Computed values

FeI2 (P-3m1), sheet, 2 layers by r2SCAN -> vacuum work function 5.07 eV
ordered AlP0.25As0.5Sb0.25 (#111) by PET-OMat-S (machine-learned potential) -> compression modulus 64 GPa
ordered Hf0.5Zr0.5S2 (#164), neutral sulfur interstitial, vs. pure elements, 36 atoms/cell by SevenNet-0+D3(BJ) (machine-learned potential) -> E_f 0.97 eV
TiAu4 (110) surface (#87), 13.6 Å thick film by r2SCAN (remark: doubtful: it includes the strain energy of another functional's geometry) -> surface energy 1.18 J/m^2
SnSb2Te4 (R-3m), sheet, 1 layer by MACE-MPA-0 (machine-learned potential) (remark: doubtful: it includes the strain energy of another functional's geometry) -> ΔEf -0.20 eV/atom
Ba2LaTaO6 (C2/m), (010) surface, 9.2 Å film by PBE -> mean NN distance 2.169 Å, film thickness measured between the outermost atomic centers 8.641 Å, shortest interatomic contact 1.885 Å
W3ReS6Se2 (#8), atomically thin sheet, number of layers: 1 by MACE-MPA-0 (machine-learned potential) (remark: doubtful: it includes the strain energy of another functional's geometry) -> ΔEf -0.64 eV/atom
TiMo3N4 (#187), bismuth replacing molybdenum (site 2 of 2), site fraction 1/12 by PBEsol -> mean density of states in a window of roughly ±0.4 eV centred on EF 0.424 states/eV per atom
ordered NiGe0.5Si0.5 (010) surface (#11), 8.4 Å thick film by PBEsol -> mean NN distance 2.263 Å, film thickness measured between the outermost atomic centers 6.909 Å, shortest interatomic contact 2.224 Å
TaNbCo6 (P-6m2), neutral Co vacancy (site 2 of 2), 24-atom cell, from the pure elements by PBEsol -> E_f 2.14 eV
Al, film with its surfaces parallel to the (0001) planes, film thickness ~7 Å by PBEsol -> mean density of states in a window of roughly ±0.2 eV centred on EF 0.380 states/eV per atom
baddeleyite-type TaNO (001) surface, 10.1 Å thick film by LDA -> mean NN distance 1.962 Å, film thickness measured between the outermost atomic centers 9.816 Å, shortest interatomic contact 1.899 Å
NiCuAl2 (P4/mmm), neutral Al-on-Ni antisite, 32-atom cell, from the pure elements by MACE-MPA-0 (machine-learned potential) -> E_f 2.31 eV
Cu3Se2 (P-421m) by PET-OMat-S (machine-learned potential) -> cell volume per atom 17.7 Å³ per atom; vs expt.: volume 17.56 Å³/atom (diffraction)
ordered InAs0.5Sb0.5 (100) surface (#31), 9.1 Å thick film by PBE+D4 (remark: doubtful: it includes the strain energy of another functional's geometry) -> surface energy 0.55 J/m^2
GeSi2N4 (010) surface (#11), 7.4 Å thick film by PBEsol -> mean NN distance 1.716 Å, film thickness measured between the outermost atomic centers 6.547 Å, shortest interatomic contact 1.615 Å
rhombohedral CdSnO3 (11-20) surface, 5.5 Å thick film by PBE0@PBE -> ionization potential 8.27 eV
HfSSe (#156) by LDA -> reciprocal of the direction-averaged inverse hole effective mass 0.255 m₀
WN, (11-20) film, about 7 Å thick, with Cr for the outermost W by PBE -> mean NN distance 2.098 Å, thickness excluding van der Waals radii 5.433 Å, separation between a replacement atom and the closest atom in the rest of the thin film 2.022 Å
ordered Nb0.75Ta0.25Al2 (#8) by PBEsol -> ΔEf -0.31 eV/atom
ordered GaTe0.25Se0.75 (#156), aluminum replacing gallium (site 2 of 4), site fraction 1/16 by HSE06@PBE -> computed width of the largest electronic gap close to EF 1.108 eV, computed E_LUMO − E_HOMO 1.108 eV
C (#166), substitutional oxygen (site 2 of 2), site fraction 1/64 by non-SCC DFTB+LJ (tight binding) -> computed E_LUMO − E_HOMO 0.000 eV
ordered ZrSnS3.5Se0.5 (#8) by PBE -> computed width of the largest electronic gap close to EF 0.355 eV, computed E_LUMO − E_HOMO 0.355 eV
corundum-type In2O3 (R-3c), Ge substituting for In, 1 in 12 by PBEsol -> computed width of the largest electronic gap close to EF 0.803 eV, computed E_LUMO − E_HOMO 0.000 eV; vs expt.: undoped In2O3 (corundum type, R-3c): band gap 3.0 eV (approximate)
ordered Cs0.5Rb0.5O3Cl (#160), neutral vacancy on the chlorine sublattice (site 1 of 2), simulation box of 30 atoms by PBE+D3(BJ) -> net spin magnetic moment per cell 1 μB, maximum site-projected spin moment 0.378 μB
TiNiGe (001) surface (#62), 14.1 Å thick film by BLYP (remark: doubtful: it includes the strain energy of another functional's geometry) -> surface energy 1.66 J/m^2
SiO2 (#9) by non-SCC DFTB (tight binding) -> cell volume per atom 14.3 Å³ per atom; vs expt.: volume 14.74 Å³/atom (diffraction)
ordered Ge0.5SiSn0.5C (#156), neutral antisite silicon on the germanium sublattice (site 2 of 2), vs. pure elements, 36 atoms/cell by r2SCAN -> E_f -0.25 eV
3C-SiC (110) surface (#216), slab thickness 15.5 Å, H-passivated by LDA -> conduction band minimum below the vacuum level 3.58 eV
Bi3SbS2Te4 (Cm), (010) surface, 4.2 Å film by PBE+D4 -> ionization potential 4.66 eV
FeCl2 (100) surface (#136), 14.8 Å thick film by PBE (remark: not the ground state) -> vacuum work function 5.75 eV
IrBr3 (#12), atomically thin sheet, N = 2 layers by r2SCAN+rVV10 -> computed energy gap 1.93 eV